DFT results

crystal  space group  method  result  experimental value
C<sub>8</sub>H<sub>7</sub>BrO  No. 9  r2SCAN+rVV10 shifted to the HSE06 gap  n<sub>b</sub>(589 nm) 1.59; n at 589 nm along the indicatrix axis 24° from the crystallographic c axis 1.83; refractive index for 589 nm light polarised at an angle of 18° to the a-axis 2.12  -
C<sub>8</sub>N<sub>4</sub>S<sub>3</sub>  No. 14  r2SCAN+rVV10  electron effective mass 5.50 m_e  -
Cs<sub>4</sub>La<sub>3</sub>AcTe<sub>8</sub>  No. 166  r2SCAN+rVV10  E_above_hull 2 meV/atom; E<sub>coh</sub> per atom 4.24 eV atom⁻¹; mass density 5.23 g/cm3; formation energy per atom including spin-orbit coupling -1.757 eV atom⁻¹  -
Mg4IrBi  C2/c, No. 15  DFT-r2SCAN  average Bader charge of Mg 1.47 e; average Bader charge of Ir -3.59 e; average Bader charge of Bi -2.30 e  -
Sr<sub>2</sub>VWO<sub>6</sub>  No. 12  r2SCAN+U  energy separation to the next valence band of the same spin 0.12 eV  -
Ba4U3S10  I4/mmm  r2SCAN+rVV10  V/N 30 Å³ per atom  -
InMo2O7F  P2/c  DFT-r2SCAN  elastic stiffness constant C<sub>46</sub> -0.7 GPa  -
Pd5AlSn  P4/mmm  DFT-r2SCAN  400–700 nm absorption cross section per volume of a sphere in water in the small-particle limit 20 μm²/μm³; 700–1350 nm absorption cross section per volume of a sphere in water in the small-particle limit 4.1 μm²/μm³  -
C<sub>10</sub>H<sub>10</sub>Br<sub>2</sub>O<sub>2</sub>  No. 9  r2SCAN+rVV10  V/N 11 Å³ per atom  volume = 11.84 Å³/atom (295 K, diffraction)
Sc<sub>12</sub>ZnAl<sub>3</sub>  No. 123  DFT-r2SCAN  EFG V<sub>zz</sub> (Zn) 0.27 ×10²¹ V/m²; Zn quadrupolar asymmetry parameter η<sub>Q</sub> 0.00; magnitude of the Zn quadrupole coupling constant 0.794 MHz; max. NQR freq. (Zn) 0.238 MHz  -
Li2Cr2O7·2H2O  C2/c  DFT-r2SCAN  electron effective mass at 17° from [101] 4.5 m_e; electron effective mass along the b axis 8.6 m_e; electron effective mass at 12° from [10−1] 8.8 m_e  -
Er<sub>3</sub>Rh<sub>3</sub>Ga<sub>8</sub>  No. 71  DFT-r2SCAN  mean atoms-in-molecules (AIM) basin volume for Er 15.9 Å3; mean atoms-in-molecules (AIM) basin volume for Rh 19.3 Å3; mean atoms-in-molecules (AIM) basin volume for Ga 17.5 Å3  -